With vdW-DF2, we obtain for hexagonal close-packed Al (+1.6% axial strain in the [0001] direction) a volume per atom of 17.7 A^3/atom. In the lab, unstrained Al (Fm-3m) shows a volume of 16.41 Å³/atom (diffraction).
With r2SCAN+rVV10, we obtain for ZrSi2 in P6/mmm a volume per atom of 16.5 A^3/atom. Experimentally, ZrSi2 (Cmcm) has a volume of 16.79 Å³/atom (diffraction).